Simulation summary

Zn₂SSe (Pmc2₁) | HSE | calculated smallest direct gap 2.963 eV
cubic spinel Rh₂CuO₄ | GGA-PBE | largest spin moment on one atom 0.165 μB; vs lab value: Rh2CuO4 (I41/amd): ordered moment 0.56 μB (for Cu, reduced by quantum fluctuations, at 4 K, by neutron diffraction, on a powder)